Simulation summary

DFT (r2SCAN) gives CsPF6 in F-43m a shear modulus of 1 GPa and a Young's modulus of 4 GPa.

HSE06 fit to orders predicts that Mg₂VO₃ in Pmma, orthorhombic (transition: Néel) has a mean-field Néel temperature by the fit to orders in HSE06 of 1439 K and a Curie-Weiss temperature by the fit to orders in HSE06 of -1473 K.

r2SCAN+U gives BaMnNbO₅ in P1̄, triclinic a magnetic moment of 0.00 μB/atom.

r2SCAN+U predicts that MnTe₂O₅(110) in P4₂/nbc, tetragonal has an ionization potential of 5.86 eV.

DFT (r2SCAN) gives Al₆Ge in C222, orthorhombic a density of 3.26 g/cm³, an energy above competing phases of 28 meV/atom, a cohesive energy of 3.60 eV/atom and a states at Fermi level of 0.33 per eV per atom.

r2SCAN+rVV10 predicts that Y₂Cr₂S₅ in Pca2₁, orthorhombic has a volume of 19.9 Å³/atom.

r2SCAN+U+rVV10 predicts that Fe₂SBr₂ in Cmcm, orthorhombic has a volume of 26.2 Å³/atom.

DFT (r2SCAN) predicts that Ag₂TaSbO₆ in Imma, orthorhombic has a theoretical band gap of 1.55 eV.

r2SCAN+rVV10 gives CrNbRuSe₆ in C222₁, orthorhombic (remark: the magnetic order is undecided) a magnetic moment of 0.17 μB/atom.

r2SCAN+U+rVV10 gives Nb₂VO₇ in P1, triclinic a largest atomic moment of 0.73 μB.

PBEsol+DMFT at 600 K with a fixed double counting gives FeRuPd2Al4 in P4/mmm (double counting: fixed, bands: pbesol, kelvin: 600) a magnetic ions' share of the states at the poorer edge of the gap by DMFT, taken as 0 if there is no gap or a wide band sets it of 0.00 %.

r2SCAN+rVV10 gives MnTaNb₂S₆ in P3̄m1, trigonal a density of 5.33 g/cm³, an energy above competing phases of 175 meV/atom, a cohesive energy of 5.53 eV/atom and a states at Fermi level of 0.20 per eV per atom.

DFT (r2SCAN) gives Co₃Ni₄Pt in P6̄m2, hexagonal a volume of 11.3 Å³/atom.

DFT (r2SCAN) gives Ti₅NiN in Cmcm, orthorhombic a magnetic moment of 0.00 μB/atom.

r2SCAN+rVV10 predicts that HfRu₂Se₆ in Pbca, orthorhombic has a volume of 19.5 Å³/atom.

In the lab, GeSe0.5S0.5 (alloy, Pnma) shows a band gap of 1.38 eV (polarised absorption and photoreflectance). hybrid DFT (HSE06) predicts that ordered GeSe₀.₅S₀.₅ in Pmc2₁, orthorhombic has a theoretical band gap of 1.38 eV.

DFT (r2SCAN) predicts that Nb₃Fe₂CoB in Fd3̄m, cubic has a formation energy of -0.16 eV/atom.

r2SCAN+U+rVV10 gives AuVCl₆ in P1̄, triclinic a largest atomic moment of 1.75 μB, a magnetisation of 0.00 T and a lead of parallel spins over the best other order of -2 meV per magnetic atom.

r2SCAN+rVV10 gives TlCd₃O(OH)₄F₃ in P1, triclinic a bulk modulus of 95 GPa.

DFT (r2SCAN) predicts that ZrFeCo₄Al₂ in P4/mmm, tetragonal has a formation energy of -0.40 eV/atom.

r2SCAN+rVV10 predicts that Cu2Zn3S4 in P41212 has a formation energy of -0.68 eV/atom.

DFT (r2SCAN) predicts that Cu₅InO₄ in C2/c, monoclinic has a density of 6.69 g/cm³, an energy above competing phases of 86 meV/atom and a cohesive energy of 4.09 eV/atom.

DFT (r2SCAN) gives RbInGeCl₆ in P2₁, monoclinic a density of 2.83 g/cm³, an energy above competing phases of 60 meV/atom and a cohesive energy of 3.05 eV/atom.

DFT (r2SCAN) predicts that Cr₂GaGe in Cmmm, orthorhombic has a largest atomic moment of 3.38 μB, a magnetisation of 0.04 T and a size of the spin polarisation at Fermi level of 29 %.

DFT (r2SCAN) predicts that TaW₂Ge in P4/mmm, tetragonal has a theoretical band gap of 0.00 eV.

DFT (LDA) gives VPt₃(110) in Pm3̄m, cubic a surface energy of 2.56 J/m2.

DFT (r2SCAN) predicts that InNbWN₄ in Pmma, orthorhombic has a density of 8.58 g/cm³, an energy above competing phases of 256 meV/atom, a cohesive energy of 5.52 eV/atom and a states at Fermi level of 0.29 per eV per atom.

r2SCAN+D4 gives tetradymite-type Sb₂Te₂Se a shear modulus of 18 GPa and a Young's modulus of 45 GPa.

Experimentally, SrSiN2 (P21/c) has a volume of 13.71 Å³/atom (150 K, diffraction). SCAN gives SrSiN₂ in Cmce, orthorhombic a volume of 13.6 Å³/atom.

r2SCAN+U predicts that LiFeP2O7 in P21 has a shear modulus of 47 GPa and a Young's modulus of 115 GPa.

DFT (r2SCAN) gives Mn₂Co₂Si in R3̄m, rhombohedral a magnetic moment of 0.00 μB/atom.

DFT (r2SCAN) gives MnSi₂ (manganese disilicide) in Cmce, orthorhombic a largest atomic moment of 1.60 μB, a magnetisation of 0.01 T, a size of the spin polarisation at Fermi level of 4 % and a lead of parallel spins over the best other order of -63 meV per magnetic atom.